Simulation summary

Compound, Symmetry, Case, Theory, Result
α-BaZr(PO₄)₂, -, -, "PBEsol ΔSCF, scaled to measurement", predicted lowest Ce³⁺ 4f → 5d excitation energy 4.27 eV
Cu2B2SeS3, C2, -, r²SCAN, volume 14.7 A^3/atom
RbMn₄O₈ (rubidium manganese oxide), "C2/m, No. 12", -, r²SCAN, shear modulus 63 GPa; modulus of elasticity 167 GPa
Ba₂Rh₂Sn intermetallic, "Immm, No. 71", (114) facet, r²SCAN, work function φ 2.18 eV